Calculated properties

According to r2SCAN+D3(BJ), 6R-TaS2 (R3m, no. 160) (uniaxially strained by -2.4% along [1-100]) has a cell volume per atom of 18.9 A^3/atom. As measured, unstrained TaS2 (Fmm2) has a volume of 35.06 Å³/atom (diffraction).